Computed values

When Ta2PdS6 (C2/m) (+1% biaxial strain in the (100) plane) is calculated with vdW-DF-C09, the density of states within about 0.2 eV of the Fermi level is 0.127 states/eV per atom.
When Cu3Au-type Ni3In is calculated with MS2, the net magnetic moment is 0.3 μB/atom.
We ran PBEsol0 on InCuTiCl6 (P312) (remark: doubtful) and found that its theoretical smallest direct gap is 1.841 eV.
We ran rVV10 on C18H8N4O2 (C2/m) (at 1 GPa) and found that its volume is 9 Å³/atom. In experiments on C18H8N4O2 (C2/m) at ambient pressure, the volume is 10.04 Å³/atom (296 K, diffraction).